Computed values

We ran r²SCANh on a neutral vacant hydrogen site in ferroelectric RDP (RbH₂PO₄) (32 atoms per supercell) and found that its calculated widest band gap in the vicinity of the Fermi level is 5.066 eV, its calculated energy of the lowest unoccupied state relative to the highest occupied state is 1.526 eV, its net magnetic moment of the simulation cell (spin only) is 1 μB and its maximum local spin moment is 0.538 μB.
When Zn₃Se₂Te (P3m1, No. 156) is calculated with r²SCAN, the calculated widest band gap in the vicinity of the Fermi level is 1.046 eV and the calculated energy of the lowest unoccupied state relative to the highest occupied state is 1.046 eV.
We ran HSE on neutral aluminum on the gallium site (site 4 of 4) in Ga₄Al₃N₇ (Cm, No. 8) (28 atoms per supercell) and found that its calculated widest band gap in the vicinity of the Fermi level is 4.128 eV and its calculated energy of the lowest unoccupied state relative to the highest occupied state is 4.128 eV.
When a substitutional bromine impurity at the tellurium site in B2 BaTe (1 of 16 replaced) is calculated with r²SCAN, the calculated widest band gap in the vicinity of the Fermi level is 1.282 eV and the calculated energy of the lowest unoccupied state relative to the highest occupied state is 0.000 eV.
We ran DD-PBE0 on Sr₂CaMoN₄ (Pmn2₁, No. 31) and found that its calculated widest band gap in the vicinity of the Fermi level is 3.538 eV and its calculated energy of the lowest unoccupied state relative to the highest occupied state is 3.538 eV.
When RbTlI2 (R-3m) is calculated with PBEsol+SOC, the calculated widest band gap in the vicinity of the Fermi level is 2.638 eV and the calculated energy of the lowest unoccupied state relative to the highest occupied state is 2.638 eV.
We ran HSEsol on neutral tellurium on the sulfur site (next to 4 Cd) in Cd₃ZnS₃Te (P3m1, No. 156) (32 atoms per supercell) and found that its calculated widest band gap in the vicinity of the Fermi level is 0.626 eV and its calculated energy of the lowest unoccupied state relative to the highest occupied state is 0.626 eV.
When Si substituting for O (6-fold site) in hexagonal La2O3 (P-3m1) (1 in 18) is calculated with DD-RSH-CAM (remark: doubtful), the calculated widest band gap in the vicinity of the Fermi level is 1.311 eV. Experimentally, undoped La2O3 (P-3m1) has a band gap of 6.0 eV.
When neutral aluminum on the phosphorus site in In₂Al₂PAs₃ (Amm2, No. 38) (32 atoms per supercell) is calculated with HSE, the calculated widest band gap in the vicinity of the Fermi level is 0.607 eV and the calculated energy of the lowest unoccupied state relative to the highest occupied state is 0.069 eV.
We ran GW (G0W0 from r²SCAN) on a substitutional nitrogen impurity at the oxygen site (site 1 of 3) in CdGa₂O₄ (Ama2, No. 40) (1 of 24 replaced) and found that its calculated widest band gap in the vicinity of the Fermi level is 1.915 eV and its calculated energy of the lowest unoccupied state relative to the highest occupied state is 1.915 eV. Measurements on undoped CdGa2O4 (Fd-3m) find a band gap of 3.5 eV (powder, diffuse reflectance).
When MgZrSi2O7 (C2) is calculated with HSE, the calculated widest band gap in the vicinity of the Fermi level is 6.321 eV and the calculated energy of the lowest unoccupied state relative to the highest occupied state is 6.321 eV.
When MgZnS₂ (Pmn2₁, No. 31) is calculated with r²SCAN+rVV10, the calculated widest band gap in the vicinity of the Fermi level is 3.313 eV and the calculated energy of the lowest unoccupied state relative to the highest occupied state is 3.313 eV.
When a substitutional phosphorus impurity at the sulfur site (site 4 of 4) in PbZnS₂ (P3m1, No. 156) (1 of 16 replaced) is calculated with rVV10, the calculated widest band gap in the vicinity of the Fermi level is 0.205 eV and the calculated energy of the lowest unoccupied state relative to the highest occupied state is 0.000 eV.
When Hg substituting for Ag in NaAg3TiTe4 (P-43m) (1 in 12) is calculated with GGA-PBEsol, the calculated widest band gap in the vicinity of the Fermi level is 0.450 eV and the calculated energy of the lowest unoccupied state relative to the highest occupied state is 0.212 eV.
We ran DD-PBE0 on neutral cobalt on the arsenic site in CoAsO₄ (Pnc2, No. 30) (48 atoms per supercell) (remark: doubtful) and found that its calculated widest band gap in the vicinity of the Fermi level is 1.103 eV.
When a neutral O vacancy (site 3 of 5) in BaUSi2O8 (Cmcm) (24-atom cell) is calculated with DD-r²SCANH (remark: doubtful), the calculated widest band gap in the vicinity of the Fermi level is 2.960 eV.
We ran HSE on Cd5HgS4Se2 (P3m1) and found that its calculated widest band gap in the vicinity of the Fermi level is 1.293 eV and its calculated energy of the lowest unoccupied state relative to the highest occupied state is 1.293 eV.
When a neutral hydrogen interstitial in RaGa₂SiSe₆ (P1, No. 1) (30 atoms per supercell) is calculated with GGA-PBEsol, the calculated widest band gap in the vicinity of the Fermi level is 1.179 eV and the calculated energy of the lowest unoccupied state relative to the highest occupied state is 0.289 eV.
When Se substituting for Ge in rutile GeO2 (P42/mnm) (12.5% Se) is calculated with HSE, the calculated widest band gap in the vicinity of the Fermi level is 2.851 eV and the calculated energy of the lowest unoccupied state relative to the highest occupied state is 2.851 eV. As measured, undoped GeO2 (rutile, P42/mnm) has a band gap of 4.68 eV (10 K, optical absorption).
We ran GW (G0W0 from r²SCAN) on a substitutional phosphorus impurity at the nitrogen site (next to 5 Al and 1 Ga) in GaAl₂N₃ (P4/nmm, No. 129) (1 of 24 replaced) and found that its calculated widest band gap in the vicinity of the Fermi level is 2.704 eV and its calculated energy of the lowest unoccupied state relative to the highest occupied state is 2.704 eV. Experiment gives GaAl2N3 (alloy, P63mc) a band gap of 4.87 eV (film, optical transmittance and reflectance).
We ran DD-r²SCANH on a substitutional lead impurity at the silicon site in K2NiF4-type Ca₂SiO₄ (I4/mmm, No. 139) (1 of 5 replaced) and found that its calculated widest band gap in the vicinity of the Fermi level is 6.493 eV and its calculated energy of the lowest unoccupied state relative to the highest occupied state is 6.493 eV.
When a substitutional tungsten impurity at the strontium site in tetragonal SrTiO₃ (I4/mcm, No. 140) (1 of 8 replaced) is calculated with HSE (remark: doubtful: the moment doesn't fit the electron count, so bands are partly filled on this k-mesh), the calculated widest band gap in the vicinity of the Fermi level is 2.168 eV, the calculated energy of the lowest unoccupied state relative to the highest occupied state is 0.000 eV, the net magnetic moment of the simulation cell (spin only) is 3 μB and the maximum local spin moment is 2.171 μB. Measurements on undoped SrTiO3 (I4/mcm) find a band gap of 3.2 eV (single crystal, 4.2 K, spectroscopic ellipsometry).
When a neutral Ga vacancy in BiGaSe3 (P-1) (30-atom cell) is calculated with HSE12s, the calculated widest band gap in the vicinity of the Fermi level is 0.950 eV, the calculated energy of the lowest unoccupied state relative to the highest occupied state is 0.112 eV and the maximum local spin moment is 0.375 μB.
When a neutral S vacancy in Ca3STe2 (P63/mmc) (36-atom cell) is calculated with HSE, the calculated widest band gap in the vicinity of the Fermi level is 1.370 eV and the calculated energy of the lowest unoccupied state relative to the highest occupied state is 0.867 eV.
When MgAg₂GeS₄ (Pmn2₁, No. 31) is calculated with r²SCAN+D3(BJ), the calculated widest band gap in the vicinity of the Fermi level is 1.582 eV and the calculated energy of the lowest unoccupied state relative to the highest occupied state is 1.582 eV.
We ran r²SCAN0 on a neutral vacant oxygen site (site 1 of 4) in CrVP₂O₈F₂ (P1̄, No. 2) (28 atoms per supercell) (remark: doubtful) and found that its calculated widest band gap in the vicinity of the Fermi level is 3.615 eV.
When a neutral oxygen interstitial in CsCl₂ (P1̄, No. 2) (30 atoms per supercell) is calculated with r²SCAN, the calculated widest band gap in the vicinity of the Fermi level is 2.464 eV and the calculated energy of the lowest unoccupied state relative to the highest occupied state is 2.464 eV.
When a substitutional sodium impurity at the barium site (8-fold site) in Ba₃Sn₂O₇ (P2/m, No. 10) (1 of 6 replaced) is calculated with HLE17, the calculated widest band gap in the vicinity of the Fermi level is 1.902 eV and the calculated energy of the lowest unoccupied state relative to the highest occupied state is 0.000 eV.
When a neutral vacant gallium site in InGaAl₂N₄ (P4̄2c, No. 112) (32 atoms per supercell) is calculated with LDA (remark: doubtful: the moment doesn't fit the electron count, so bands are partly filled on this k-mesh), the calculated widest band gap in the vicinity of the Fermi level is 1.370 eV and the calculated energy of the lowest unoccupied state relative to the highest occupied state is 0.000 eV.
We ran r²SCAN on a substitutional indium impurity at the zinc site (site 6 of 7) in CdZn₇Te₈ (Cm, No. 8) (1 of 21 replaced) and found that its calculated widest band gap in the vicinity of the Fermi level is 1.137 eV and its calculated energy of the lowest unoccupied state relative to the highest occupied state is 0.000 eV.
When neutral germanium on the tin site in Sn₂Si₄C₅Ge (P2, No. 3) (24 atoms per supercell) is calculated with HSE, the calculated widest band gap in the vicinity of the Fermi level is 0.919 eV and the calculated energy of the lowest unoccupied state relative to the highest occupied state is 0.919 eV.
We ran AM05+U on a substitutional arsenic impurity at the phosphorus site in olivine-type CoPO₄ (25% As-doped) (remark: not the ground state) and found that its calculated widest band gap in the vicinity of the Fermi level is 1.401 eV and its calculated energy of the lowest unoccupied state relative to the highest occupied state is 1.401 eV.